Simulation summary

* GdFeO3-type BaZrS₃: HSE06 mean atomic volume 24.9 Å³ per atom
* AuGa2 (Fm-3m): AM05 polycrystalline shear modulus G 19.3 GPa, isotropic Young's modulus 54.0 GPa, isotropic Poisson ratio ν 0.397, C11 104 GPa, C12 79.7 GPa, C13 79.7 GPa
* RTP (RbTiO(PO₄)): MS2 polycrystalline shear modulus G 54.8 GPa, isotropic Young's modulus 136 GPa, isotropic Poisson ratio ν 0.243, C11 163 GPa, C12 43.5 GPa, C13 50.3 GPa
* rock salt RbF (Fm-3m, cubic): r2SCAN Γ-point TO mode frequency 157 cm^-1 [observed: zone-centre TO phonon = 154 cm⁻¹ (table mostly at 300 K)]
* Cs₂AgVS₄ (Fddd, orthorhombic): PBE computed Eg (direct) 1.56 eV
* CaMgSi (Pnma, orthorhombic): vdW-DF3-opt2 mean atomic volume 22.4 Å³ per atom [observed: volume = 22.68 Å³/atom (100 K, diffraction)]
* L12 Ni₃Si: BEEF-vdW polycrystalline shear modulus G 100 GPa, isotropic Young's modulus 258 GPa, isotropic Poisson ratio ν 0.288, C11 296 GPa, C12 156 GPa, C13 156 GPa [observed: Young's modulus = 139.3 GPa]
* LiBa₄Ga₅Se₁₂ (P-42₁c, tetragonal): RPBE mean atomic volume 30.2 Å³ per atom [observed: volume = 27.35 Å³/atom (93 K, diffraction)]
* Na₃Li(SO₄)₂·6H₂O (R3c, rhombohedral): vdW-DF3-opt2 polycrystalline shear modulus G 16.7 GPa, isotropic Young's modulus 43.1 GPa, isotropic Poisson ratio ν 0.290, C11 58.7 GPa, C12 22.8 GPa, C13 21.3 GPa
* spinel ZnCo₂O₄: r2SCANh (remark: without LO-TO splitting) highest optical phonon frequency at Γ 748 cm^-1 [observed: ZnCo2O4 (spinel, Fd-3m): highest zone-centre phonon = 686.31 cm⁻¹ (A1g, Raman-active modes only, cation-disordered electrodeposited film)]
* Cs₂Sb (Pnma, orthorhombic): vdW-DF2 mean atomic volume 53.8 Å³ per atom [observed: volume = 46.27 Å³/atom (diffraction)]
* AgAlTe₂ (I-42d, tetragonal), on the r2SCAN+rVV10 structure: CAM-B3LYP computed band gap 4.59 eV [observed: band gap = 2.3 eV]
* EuZn₂P₂ (P-3m1, trigonal): PBE+D3 lattice constant a 4.024 Å, lattice constant c 6.742 Å [observed: a = 4.087, c = 7.007 Å (300 K, powder XRD)]
* CeNi₂Al₃ (P6/mmm, hexagonal): r2SCAN+D3 lattice constant a 5.233 Å, lattice constant c 4.005 Å [observed: a = 5.329, c = 4.052 Å (polycrystal, powder X-ray diffraction)]
* V₆O₁₃ (C2/m, monoclinic): B3LYP polycrystalline shear modulus G 68.3 GPa, isotropic Young's modulus 179 GPa, isotropic Poisson ratio ν 0.308, C11 283 GPa, C12 135 GPa, C13 87.7 GPa
* YbB₆ (Pm-3m, cubic): PBE0 lattice constant a 4.133 Å [observed: a = 4.14 Å (cubic)]
* diamond (C): revPBE+D3 (remark: of the electrons alone, at long wavelengths) optical index n 2.42, double refraction 0.000 [observed: refractive index = 2.419 (diamond, visible); C (graphite, P63/mmc): size of the birefringence = 0.5 (single crystal)]
* SmBiW₂O₉ (Pnma, orthorhombic): rev-vdW-DF2 lattice constant a 32.619 Å, cell parameter along the b axis 5.696 Å, lattice constant c 3.987 Å [observed: a = 32.38, b = 5.664, c = 3.996 Å (293 K, diffraction, on the paper's own axes)]
* Ta₄AlC₃ MAX phase: PBEsol lattice constant a 3.111 Å, lattice constant c 24.066 Å [observed: a = 3.1, c = 24.1 Å (α)]
* K₂Sn₂S₅ (C2/c, monoclinic), on the r2SCAN+rVV10 structure: mBJ computed Eg (direct) 2.58 eV
* NiNb₂O₆ (Pbcn, orthorhombic): r2SCAN+rVV10 mean atomic volume 11.0 Å³ per atom [observed: volume = 11.16 Å³/atom (diffraction)]
* zinc blende GaSb: PET-MAD, harmonic, on a structure that the potential relaxed and DFT didn't Γ-point TO mode frequency 221 cm^-1 [observed: zone-centre TO phonon = 231 cm⁻¹ (zincblende, 4 K)]
* NbAu₂ (P6/mmm, hexagonal): optB88-vdW mean atomic volume 17.6 Å³ per atom [observed: volume = 16.89 Å³/atom (diffraction)]
* Tl₂S (R3, rhombohedral): revPBE+D3 lattice constant a 12.303 Å, lattice constant c 18.003 Å [observed: a = 12.2, c = 18.17 Å (diffraction)]
* CaCuP₂O₇ (P2₁/c, monoclinic): r2SCANh computed band gap 3.23 eV
* tetragonal SrWO₄: vdW-DF2 (remark: without LO-TO splitting) highest optical phonon frequency at Γ 871 cm^-1 [observed: highest zone-centre phonon = 921 cm⁻¹ (room-temperature Raman scattering)]
* rock salt SrS (Fm-3m, cubic), on the r2SCAN+rVV10 structure: r2SCAN+rVV10 with independent particles and r2SCAN+rVV10's gap ε∞ 4.59 [observed: electronic permittivity = 4.4 (rock-salt)]
* Cs2ZnSn3Se8 (P212121): HSE06 (remark: it relaxed far from the starting structure) lattice constant a 7.872 Å, cell parameter along the b axis 13.819 Å, lattice constant c 18.682 Å [observed: a = 7.815, b = 12.653, c = 18.375 Å (293 K, diffraction, on the paper's own axes)]
* Ba2YCu4O8 (Cmmm): PBE, Reuss's bound, as under hydrostatic pressure B0 95 GPa [observed: bulk modulus = 106 GPa (Birch equation fit to low-pressure data, with B'=39, neutron diffraction under pressure)]
* stannite Cu2CdSnSe4 (I-42m): HSE06, corrected for spin-orbit coupling computed band gap 0.62 eV [observed: band gap = 0.9 eV (stannite, 298 K)]
* AgCd2GaS4 (Pmn21), on the r2SCAN structure: an optimally tuned hybrid with spin-orbit coupling computed band gap 2.66 eV [observed: band gap = 2.28 eV (single crystal, 297 K, optical absorption edge)]
* LiCaAlF₆ (LiCAF): vdW-DF3-opt2 E_f -3.75 eV/atom